Computed values

## rock-salt GeSe (space group Fm-3m)
SCAN+rVV10 results
computed E_gap: 0.00 eV
experimental value: GeSe (orthorhombic, Pnma): band gap = 1.16 eV

## SbSeCl (space group C2/m), +1% biaxial strain in the (100) plane
HISS+SOC results
computed minimum vertical band gap: 2.149 eV

## ZnTa2O6 (space group Imm2)
N12 results
mean electronic dielectric constant ε_∞: 5.479
isotropically averaged refractive index n(λ → ∞): 2.341

## Ni3Fe2Mn (space group P4/mmm, no. 123)
PBEsol+SOC results
magnetization M: 1.82 μB per atom

## Cd3BeS2Se2 (space group R3m, no. 160), (10-10) plane strained biaxially by +1%
r²SCAN results
remark: doubtful
mean electronic dielectric constant ε_∞: 5.845
isotropically averaged refractive index n(λ → ∞): 2.418

## Ba3SrCd2Sb4 (space group Cm)
SCAN results
computed E_gap: 0.72 eV

## InPdY (space group P-62m, no. 189)
PBEsol results
enthalpy of formation: -0.86 eV atom⁻¹

## Pt2CuAl (space group Pmmm)
PET-OMAD-S (machine-learned potential) results
remark: without LO-TO splitting
highest phonon wavenumber at q = 0 (without LO–TO splitting): 292 cm^-1

## SrLa2Ga3 (space group P4/mmm)
r²SCAN results
electronic DOS in a window of about ±0.2 eV centered on the Fermi energy: 0.551 states/eV per atom

## VMoS2Se2 (space group P3m1, no. 156), 4 GPa
BEEF-vdW results
electronic DOS in a window of about ±0.2 eV centered on the Fermi energy: 0.258 states/eV per atom
degree of spin polarisation around E_F: -52.91 %
maximum atom-resolved spin moment: 0.815 μB

## CdAg5Sr (space group I-4m2, no. 119)
SCAN results
electronic DOS in a window of about ±0.2 eV centered on the Fermi energy: 0.384 states/eV per atom

## TiHfSi2S8 (space group I-4m2, no. 119)
r²SCAN results
remark: doubtful
static dielectric constant κ: 17.8

## Al4NP2Sb (space group P-4m2)
HSE03 results
volume per atom: 19.0 Å^3/atom

## Pt3CuAl2 (space group P3m1), +2.4% biaxial strain in the (0001) plane
PBEsol results
remark: without LO-TO splitting
highest phonon wavenumber at q = 0 (without LO–TO splitting): 390 cm^-1

## InGaAl2N4 (space group P-42m), +2.4% biaxial strain in the (110) plane
r²SCAN results
lowest ω_opt(Γ) (< 0 if imaginary): 164.9 cm^-1
isotropic average of the lattice thermal conductivity tensor at 300 K: 72.29 W/m-K
lattice contribution to the thermal conductivity normal to the c axis at 300 K: 78.34 W/m-K
lattice thermal conductivity κ_L along c at 300 K: 60.18 W/m-K
κ_l,avg (300 K, no isotope scattering): 73.47 W/m-K

## CsRbCa2P2 (space group P4mm)
PBE0 results
computed E_gap: 2.91 eV

## CsCl-type rhodium aluminide
AM05 results
electronic DOS in a window of about ±0.2 eV centered on the Fermi energy: 0.287 states/eV per atom
avg. Fermi velocity v_F: 5.490 10⁵ m/s

## MoTe2 (molybdenum(IV) telluride) (space group P-6m2, no. 187), +3% (0001) biaxial strain, out-of-plane dimension fixed
r2SCAN+rVV10 results
computed minimum vertical band gap: 0.923 eV
experimental value: unstrained MoTe2 (P63/mmc): smallest direct gap = 1.03 eV (room-temperature photoluminescence)

## Zn7MgSSe7 (space group P3m1, no. 156)
PBEsol results
volume per atom: 22.4 Å^3/atom

## K2Li2ThO4 (space group C2/m)
PBEsol results
static dielectric constant κ: 10.2

## GaGeP (space group P3m1), +4.5% shear strain between [0001] and [11-20]
PET-OMat-S (machine-learned potential) results
remark: without LO-TO splitting
highest phonon wavenumber at q = 0 (without LO–TO splitting): 353 cm^-1

## SrZrCu2 (space group P4/mmm)
PBEsol results
electronic DOS in a window of about ±0.2 eV centered on the Fermi energy: 0.912 states/eV per atom
avg. Fermi velocity v_F: 3.073 10⁵ m/s
Hill shear modulus: 30.38 GPa
Hill Young's modulus E_H: 79.05 GPa
elastic constant C11: 101.0 GPa
elastic constant C12: 57.87 GPa

## BiNi6Sb (space group Cmmm, no. 65)
PBEsol+DMFT results
computed E_gap: 0.00 eV

## GaIrHfMg (space group F-43m, no. 216)
HSE06 results
bulk elastic modulus: 143 GPa